First-principles data

At the phonons alone in r2SCAN, at 300 K level, Er4Rh7Ge6 (Im-3m) shows a r2SCAN electron mean free path at 300 K of 5.3 nm.

According to r2SCAN meta-GGA, NbW₄ (No. 12) has a shear modulus of 134 GPa and a Young's modulus of elasticity of 348 GPa.

At the anisotropic Eliashberg theory in r2SCAN level, YMg₂In₃ (No. 47) (spin-orbit: if heavy) shows a Tc (anisotropic Eliashberg, r2SCAN, any SOC correction included) of 1.6 K.

At the r2SCAN0 level, BaZnGaF7 (P21/c) shows a magnetization M of 0.0 Bohr magnetons per atom.

According to r2SCAN meta-GGA, KZnPO4 (Pna21) has a magnetization M of 0.0 Bohr magnetons per atom.

At the AMSET without the carriers' screening of phonons (r2SCAN's bands fitted to HSE06's, with spin-orbit coupling) level, Pb₂Bi₂O₂S₃ (No. 12) shows an electron mobility at 900 K (AMSET) of 11 cm² V⁻¹ s⁻¹, a maximum n-type power factor at 900 K (AMSET) of 9.9 μW/(cm K²), an AMSET-predicted Seebeck coefficient α at 900 K for 10¹⁹ cm⁻³ electron doping of -405 μV K⁻¹, a peak n-type ZT at 900 K with an assumed lattice thermal conductivity of 0.57, an electron mobility μe at 900 K along the second-highest-mobility axis (AMSET) of 8 cm² V⁻¹ s⁻¹ and a 1/τ_POP (electrons, pure crystal, 900 K) of 318.0 per ps.

At the G₀W₀@r2SCAN level, Pd₃Pb₂S₂ (No. 166) shows a G0W0 electron lifetime at 2 eV of 10.9 fs, a G0W0 electron inelastic scattering length at 2 eV of 5.3 nm, a G0W0 electron inelastic scattering length at 5 eV of 1.72 nm, an inelastic lifetime τ of 2 eV holes in the G0W0 approximation of 6.8 fs and a G0W0 hole inelastic mean free path at 2 eV of 1.1 nm.

According to DFT (PBEsol), tsumoite (bismuth monotelluride) has an average volume per atom of 34 Å³/atom. When it is measured, the volume is 33.89 Å³/atom (diffraction).

According to HSEsol, Bi₂MgSnO₆ (No. 146) has a calculated smallest valence-to-conduction band separation at the same k-point of 4.49 eV, a calculated Eg^SOC of 3.85 eV, a density of 8.38 g/cm3 and an energy relative to the most stable decomposition products of 34 meV per atom.

According to r2SCAN, with independent particles, La3HfO (Pm-3m) has an imaginary part of the film's refractive index at 193 nm of 1.27 and a n (film, λ = 193 nm) of 1.07.

At the r2SCAN meta-GGA level, CaAs2O6 (P63/mcm) shows a r2SCAN Boltzmann-transport lattice thermal conductivity κl along the best-conducting direction at 300 K of 23.85 W/mK.

According to strained cells' levels (r2SCAN, without spin-orbit coupling), zinc blende boron arsenide has a valence-band deformation potential of 4.5 eV.

According to r2SCAN with independent particles and G0W0's gap, at long wavelengths, Ba2Nb2O7 (P-1) (gap: G0W0, wavelength: 800, thickness: 500) has an index of refraction n(λ → ∞) at the independent-particle level of 1.82 and an independent-particle birefringence Δn in the long-wavelength limit of 0.038.

According to r2SCAN meta-GGA, Sr-åkermanite (strontium magnesium disilicate) has a r2SCAN high-frequency relative permittivity of 2.71.

At the r2SCAN meta-GGA level, a (101)-oriented AgCd₂AlTe₄ surface (No. 121) shows a γ_surf of 0.3 J m-2.

At the Boltzmann equation in the hybrid HSE06, with Sr's mass set to 137.3 level, SrGd₂O₄ (No. 62) (temperature: 300, mass of: Sr, mass: 137.3) (remark: without scattering by spins) shows a κL along b at 300 K (BTE, HSE06, one element's mass modified) of 3.85 W/mK and a c-axis lattice thermal conductivity κl at T = 300 K from Boltzmann transport with the HSE06 hybrid functional and a modified mass for one element of 1.60 W/mK.